DFT results

According to hybrid DFT (HSE06), a two-dimensional structure of Pt1 Se2 Te2 Zr1 (remark: doubtful) has an electron affinity (EA) of 4.41 eV. As measured, O2 Sn1 (P42/mnm) has a band gap of 3.47 eV (298 K). At the GW (G0W0@LDA) level, O2 Sn1 (P42/nmc) shows a theoretical band-gap energy of 1.59 eV. At the PBE+D3(BJ) level, Mo2 Nb1 Se8 W1 (Pmm2) (+1.6% isotropic strain within the (010) plane) (remark: doubtful) shows a density of states within about 0.4 eV of the Fermi energy of 0.256 states/eV per atom. In the lab, Ge1 Mg1 O3 (ilmenite structure, R-3) shows a longitudinal speed of sound of 7.97 km/s (polycrystal) and a transverse speed of sound of 4.21 km/s (polycrystal). According to rigid-ion Morse (force field), Ge1 Mg1 O3 (C2/m) has a G_H of 66.74 GPa, a Young's modulus E in the Hill approximation of 169.7 GPa, a VRH Poisson's ratio of 0.271, a longitudinal wave speed c_L in a polycrystal of 6.997 km/s, a speed of sound (shear waves, polycrystal) of 3.919 km/s and a Debye temperature from elastic constants of 582.6 K. According to DFT-PBE, Ag1 Au1 Co2 In8 (P422) has a magnetization M of 0.07 μB/atom. Experiment gives Mn3GaC (Pm-3m) a volume of 11.83 Å³/atom (diffraction). At the DFT-PBEsol level, antiperovskite Mn3GaC (Pm-3m) shows a cell volume per atom of 10.7 Å³ per atom. According to HSE06+D3(BJ), a sheet of In2Te3 (on the lattice of Sb2Te3) has an electron affinity (EA) of 3.90 eV. At the DFT-PBEsol level, B2 Ge1 Ni2 Y1 (I4/mmm) shows a ρ_calc of 6.451 g/cm3, an average distance from each atom to its closest neighbor of 2.151 Å, a lattice parameter a of 3.938 Å, a cell parameter along the c axis of 9.979 Å and an average distance from the Ge site to its 2 nearest neighbors of 2.047 Å. Experimentally, ZrSiO4 (body-centred tetragonal, I41/amd) at ambient pressure has a band gap of 6.5 eV (approximate experimental value). At the PBE0@PBE level, ZrSiO4 (P-4m2) (at 5 GPa) shows a theoretical band-gap energy of 4.55 eV. According to DFT-PBE, Al1 N2 Nb1 (P-6) has a density of states within about 0.4 eV of the Fermi energy of 0.220 states/eV per atom. As measured, F1 Li1 (Fm-3m) at ambient pressure has a volume of 8.17 Å³/atom (diffraction). According to WC, F1 Li1 (at 7.5 GPa) has a cell volume per atom of 7.6 Å³ per atom. According to vdW-DF-cx, Cd3 Hg3 Mg2 Te8 (P222) has a cell volume per atom of 34.9 Å³ per atom. According to MACE-MPA-0 (machine-learned potential), WMo2AlN4 (Cm) (+2.25% biaxial strain in the (001) plane) has a cell volume per atom of 12.1 Å³ per atom. Experimentally, Si3N4 (P63/m) at ambient pressure has a density of 3.2 g/cm³ (ceramic, hot-pressed, >95% Si3N4). Experimentally, Si3N4 (β, P63/m) at ambient pressure has a = 7.61, c = 2.92 Å. At the DFT-PBEsol level, beta-Si3N4 (at 5 GPa) shows a lattice parameter a of 7.575 Å, a cell parameter along the c axis of 2.893 Å, a ρ_calc of 3.240 g/cm3, an average distance from each atom to its closest neighbor of 1.726 Å, a minimum distance from N to its nearest neighbors of 1.723 Å and a d_max from N to its first coordination shell of 1.731 Å. According to MACE-MPA-0 (machine-learned potential), KLaRu2O6 (I-42m) (-1.5% biaxial strain in the (001) plane) has a strain energy of 3.235 meV per atom and a mean in-plane stress σ_∥ (positive = tensile) of -2.794 GPa. At the SevenNet-l3i5 (machine-learned potential) level, Ir2 Ru1 (P-3m1) shows a cell volume per atom of 14.3 Å³ per atom. According to DFT (LDA), Al2 S2 Se2 Zn1 (Cmm2) has a min. optical phonon freq. at Γ (imag. as negative) of 96.18 cm-1. At the CHGNet 0.3.0 (machine-learned potential) level, ordered Mg0.5Hg0.5F2 (Cmmm) (-1.6% isotropic strain within the (100) plane) shows a strain energy of 4.056 meV per atom and a mean in-plane stress σ_∥ (positive = tensile) of -2.715 GPa. According to DFT-PBEsol, Al2 Mo1 N4 W1 (P3m1) has a cell volume per atom of 11.0 Å³ per atom. At the DFT (r2SCAN) level, Ni1 Ti1 (P4/nmm) ((001) in-plane biaxial strain of +3%, no out-of-plane cell relaxation) (remark: doubtful: it includes the strain energy of another functional's geometry) shows a strain energy of 6.612 meV per atom. At the DFT-PBE level, Sr3CaPtO6 (R-3c) (remark: doubtful) shows an electron effective mass m* of 3.15 mₑ. At the vdW-DF-cx level, C2 Nb1 P1 Ta2 (Pm) (keeping the Ta2NbPN2 lattice) shows a density of states within about 0.2 eV of the Fermi energy of 0.578 states/eV per atom. According to PET-OMat-S (machine-learned potential), Co3 Mg1 O4 (P2/m) (uniaxial [010] strain of -1.2%) (remark: doubtful) has a strain energy of 0.955 meV per atom and a uniaxial stress (tension positive) of -2.624 GPa. At the DFT-PBEsol level, NaHgP (P63mc) shows a cell volume per atom of 25.3 Å³ per atom. According to RPBE, a two-dimensional structure of ordered MnSe0.5Te0.5 has a density of states within about 0.2 eV of the Fermi energy of 0.552 states/eV per atom, a spin polarisation in the vicinity of the Fermi level of 44.68 % and a maximum spin magnetic moment on a single atom of 1.515 μB. At the DFT-PBE level, Ca1 O6 Sn1 Ti2 (Pmm2) shows a reciprocal of the direction-averaged inverse hole effective mass of 1.214 mₑ. According to PET-OMat-S+D3(BJ) (machine-learned potential), ordered GaSe0.75S0.25 (R3m) has a formation energy of -0.59 eV/atom. According to TPSS, HfTaC2 (P4/mmm) has a formation energy of -0.94 eV/atom. At the rVV10 level, WMo3Te8 (Pmm2) (remark: without LO-TO splitting) shows an ω_max(Γ) of 272 cm-1. At the DFT-PBEsol level, Pt5 Rh2 Ru7 (P3m1) (+1.6% isotropic strain within the (10-10) plane) shows a cell parameter along the c axis of 31.23 Å, a ρ_calc of 15.69 g/cm3, an average distance from each atom to its closest neighbor of 2.632 Å, a minimum distance from Pt to its nearest neighbors of 2.700 Å, a d_max from Pt to its first coordination shell of 2.921 Å and a strain component in the direction normal to (10-10) of -1.207 %. As measured, unstrained Se (phase not stated) has a density of 4800 kg/m³ (at STP). According to r2SCAN+D3(BJ), Se (Pmma) (-1.5% isotropic strain within the (001) plane) has a lattice parameter a of 8.159 Å, a lattice parameter b of 2.660 Å, a cell parameter along the c axis of 4.290 Å, a ρ_calc of 5.635 g/cm3, an average distance from each atom to its closest neighbor of 2.611 Å and a minimum distance from Se to its nearest neighbors of 2.611 Å. According to DFT-PBEsol, As1 Br1 W1 (P3m1) has a density of states within about 0.4 eV of the Fermi energy of 0.447 states/eV per atom.